Calculated properties

formula  space group  system  theory  result  measured
cesium hexafluorohafnate (Cs2HfF6)  P-3m1, trigonal  -  PBEsol  volume per atom 19 Å³/atom  volume = 19.65 Å³/atom (diffraction)
rock salt sodium fluoride  Fm-3m, cubic  -  HSE06  calculated electronic band gap 8.5 eV  band gap = 11.5 eV (approximate value)
D8m pentavanadium trisilicide  -  -  r2SCAN  enthalpy of formation -0.6 eV atom⁻¹  formation enthalpy = -94 kcal/mol (298 K)
fluorite-type cobalt disilicide  Fm-3m, cubic  -  MS2  longitudinal wave velocity v_l 7.25 km s⁻¹; transverse sound speed c_T 3.33 km s⁻¹; Debye temperature (Θ_D) 478 K  Debye temperature = 520 K (calorimetric, low-temperature specific heat)
FeSiO3  Pbca  -  r2SCAN0  spin moment of iron 3.51 μB  -
LaRu4Sb12  Im-3  -  HSE06  C33 222 GPa; C44 46.5 GPa; C66 46.5 GPa  -
aluminum oxychloride (AlOCl)  Pmmn, orthorhombic  after r2SCAN+rVV10 structural relaxation  RPA  enthalpy of formation -2.7 eV atom⁻¹  formation enthalpy = -2.746 eV/atom (powder, 298 K, solution calorimetry)
RbPb2Cl5  P21/c, monoclinic  after r2SCAN+rVV10 structural relaxation  DD-r2SCANH with spin-orbit coupling  calculated min. direct gap 5.10 eV  band gap = 4.83 eV (monoclinic)